Computed values

When gamma-In2S3 (space group P-3m1) (-1% biaxial strain in the (0001) plane) is calculated with DFT-PBEsol, the calculated electronic band gap is 0.45 eV. Measurements on In2S3 (γ, P-3m1) find an optical gap of 1.44 eV (300 K, Sb-doped, absorption).
We ran WC on half-Heusler NbFeSb and found that its calculated electronic band gap is 0.53 eV. When NbFeSb (F-43m) is measured, the band gap is 0.41 eV (room-temperature FTIR reflectance).
When ZrNbCN (space group R3m) (-1% equibiaxial strain in (0001)) is calculated with MS2, the calculated electronic band gap is 0.00 eV.
When layered perovskite Sr2RuO4 (space group I4/mmm) (+1.6% biaxial strain in the (001) plane, other dimensions held) is calculated with DFT-PBE, the calculated electronic band gap is 0.00 eV.
When phoenicochroite (CrPb2O5) (ε_[100] = +1.6%, uniaxial) is calculated with DFT (LDA), the calculated electronic band gap is 1.42 eV. Experiment gives CrPb2O5 (C2/m) a band gap of 2.4 eV (film, spectral photoconductivity).
We ran GW (G₀W₀@PBE) on 3R-WS2 and found that its calculated electronic band gap is 1.30 eV. Experiment gives it an optical gap of 2.07 eV (3R).
When 4H-SiC (+3% equibiaxial strain in (0001)) is calculated with revPBE, the calculated electronic band gap is 2.00 eV. Experimentally, unstrained SiC (4H, P63mc) has a band gap of 3.2 eV (300 K).
When iron tantalum oxide (Fe4Ta2O9) (space group P-3c1) (+1.5% equibiaxial strain in (0001)) is calculated with DFT-PBE, the calculated electronic band gap is 0.00 eV.
We ran DFT-PBE on CrMn2Sn intermetallic (space group Fm-3m) (using the WMn2Sn cell parameters) (remark: doubtful) and found that its calculated electronic band gap is 0.00 eV.
When MgSO4 (space group Cmcm) (+5.4% [010]/[100] shear strain) is calculated with PBE+D3, the calculated electronic band gap is 5.58 eV.
When Pb2HfZrO6 (space group P4/mmm) (at 6 GPa) is calculated with DFT (r2SCAN), the calculated electronic band gap is 2.93 eV.
We ran DFT-PBEsol on TeMoO6 (space group P4mm) (remark: doubtful) and found that its calculated electronic band gap is 0.32 eV.
When CuSbOSe (space group R3m) (under 4 GPa) is calculated with GLLB-SC, the calculated electronic band gap is 1.05 eV.
We ran B3LYP on In3GaP4 (space group P-43m) (on the lattice of In3GaAs4) and found that its calculated electronic band gap is 0.95 eV. Experimentally, In0.75Ga0.25P (P63mc) has a band gap of 1.6 eV (nanostructure, 10 K, photoluminescence assigned to band-to-band emission).
When YScIn2N4 (space group Pmm2) (+1.6% uniaxial strain along [100], other dimensions held) is calculated with optB86b-vdW, the calculated electronic band gap is 1.26 eV.
When Ba2TaSnO6 (space group P4/mmm) (+3.6% biaxial strain in the (001) plane) is calculated with DFT-PBE, the calculated electronic band gap is 0.00 eV.